Q: What does r2SCAN+SOC give for an Ag-for-Sr substitution (Ag_{Sr}) (site 1 of 2) in strontium gold phosphide (SrAuP) (space group P-6m2) (1 of 12 replaced)?
A: The density of states within about 0.4 eV of the Fermi level is 0.131 states/eV per atom.

Task: estimate the r2SCAN result for a P-for-B substitution (P_{B}) in cobalt gallium boride (Co21Ga2B6) (space group Fm-3m) (1 of 6 replaced).
Answer: density of states within about 0.4 eV of the Fermi level 0.901 states/eV per atom, spin polarisation near the Fermi level -56.38 %, net spin moment of the cell 26.06 μB and largest spin moment on one atom 2.079 μB

Task: estimate the PBEsol result for Mo substituting for Ta in Ta2AlC MAX phase (space group P63/mmc) (1 in 16).
Answer: density of states within about 0.4 eV of the Fermi level 0.328 states/eV per atom

Task: estimate the r2SCAN+SOC result for scandium hafnium silicide (ScHf2Si2) (space group P4/mbm).
Answer: density of states within about 0.4 eV of the Fermi level 0.730 states/eV per atom

Q: What does PBEsol give for a Pb-for-Ta substitution (Pb_{Ta}) in Ta2Sn intermetallic (space group I4/mmm) (1 of 18 replaced)?
A: The density of states within about 0.4 eV of the Fermi level is 0.538 states/eV per atom.

Q: What does LDA give for Cl substituting for Te (site 2 of 2) in Sn2AsTe (space group P-3m1) (1 in 9)?
A: The density of states within about 0.4 eV of the Fermi level is 0.430 states/eV per atom.

Q: What does MS2 give for a Pd-for-Nb substitution (Pd_{Nb}) in D022 NbAl3 (1 of 9 replaced)?
A: The density of states within about 0.4 eV of the Fermi level is 0.184 states/eV per atom.

Q: What does HSE12s give for lanthanum platinum germanide (LaPtGe3) (space group I4mm)?
A: The density of states within about 0.4 eV of the Fermi level is 0.230 states/eV per atom.

Task: estimate the r2SCAN+rVV10 result for a neutral Fe-on-Cu antisite in FePt6Cu (space group Fm-3m) (32-atom cell) (remark: not the ground state).
Answer: density of states within about 0.4 eV of the Fermi level 0.754 states/eV per atom, spin polarisation near the Fermi level -10.25 % and largest spin moment on one atom 3.585 μB

Q: What does PBEsol give for Cu2 Ge1 Mn1 S4 (space group I-42m) (remark: doubtful: the moment doesn't fit the electron count, so bands are partly filled on this k-mesh)?
A: The density of states within about 0.4 eV of the Fermi level is 0.158 states/eV per atom, the spin polarisation near the Fermi level is 24.55 % and the largest spin moment on one atom is 3.990 μB.
In the lab, Cu2 Ge1 Mn1 S4 (Pmn21) shows an ordered moment of 4.3 μB (for Mn, neutron diffraction).

Task: estimate the MS-PBEl result for a Hg-for-Al substitution (Hg_{Al}) in Pt2PdAl intermetallic (space group P4/mbm) (1 of 8 replaced).
Answer: density of states within about 0.4 eV of the Fermi level 0.598 states/eV per atom

Q: What does r2SCAN-L give for Cd substituting for Ag in SrMg4AgZn2 (space group R-3m) (25% Cd)?
A: The density of states within about 0.4 eV of the Fermi level is 0.423 states/eV per atom.

Q: What does r2SCAN+D3(BJ)-ATM give for a neutral P-on-Cu antisite in La3Cu4P4O2 (space group I4/mmm) (26-atom cell)?
A: The density of states within about 0.4 eV of the Fermi level is 0.206 states/eV per atom.

Task: estimate the HSEsol result for Heusler VRu2Ga.
Answer: density of states within about 0.4 eV of the Fermi level 0.064 states/eV per atom

Task: estimate the BEEF-vdW result for an Ir-for-Pt substitution (Ir_{Pt}) in Sr6PtNi intermetallic (space group P-31c) (1 of 4 replaced).
Answer: density of states within about 0.4 eV of the Fermi level 0.669 states/eV per atom

Q: What does HSE06 give for As3 Ca2 Cu4 Ge1 (space group P-4m2)?
A: The density of states within about 0.4 eV of the Fermi level is 0.212 states/eV per atom.

Q: What does PBEsol give for Sc4IrPd3 intermetallic (space group P4/mmm)?
A: The density of states within about 0.4 eV of the Fermi level is 0.671 states/eV per atom.

Q: What does HSE06 give for C1 Ge2 La2 Ru2 (space group C2/m)?
A: The density of states within about 0.4 eV of the Fermi level is 0.355 states/eV per atom.

Task: estimate the r2SCAN result for a neutral vacancy on the Co sublattice (V_{Co}) (14-fold site) in TiFe2Co5 intermetallic (space group I4/mmm) (simulation box of 32 atoms) (remark: doubtful).
Answer: density of states within about 0.4 eV of the Fermi level 0.614 states/eV per atom, spin polarisation near the Fermi level -13.28 %, net spin moment of the cell 50.46 μB and largest spin moment on one atom 3.057 μB

Q: What does mBEEF give for strontium palladium manganese germanide (SrPdMnGe2) (space group I-4m2)?
A: The density of states within about 0.4 eV of the Fermi level is 0.421 states/eV per atom, the spin polarisation near the Fermi level is 18.31 % and the largest spin moment on one atom is 3.880 μB.

Q: What does HSEsol give for A15 Nb3Pt (space group Pm-3n)?
A: The density of states within about 0.4 eV of the Fermi level is 0.877 states/eV per atom.

Q: What does SG4 give for a neutral interstitial H atom (H_{i}) in Ru2PtNiAl4 intermetallic (space group R-3m) (simulation box of 32 atoms)?
A: The density of states within about 0.4 eV of the Fermi level is 0.386 states/eV per atom.

Q: What does r2SCAN+rVV10 give for Au4Ag3In2 intermetallic (space group C2/m)?
A: The density of states within about 0.4 eV of the Fermi level is 0.287 states/eV per atom.

Task: estimate the r2SCAN+SOC result for a Si-for-Al substitution (Si_{Al}) in PtZn2Al intermetallic (space group P6_3/mmc) (1 of 8 replaced).
Answer: density of states within about 0.4 eV of the Fermi level 0.193 states/eV per atom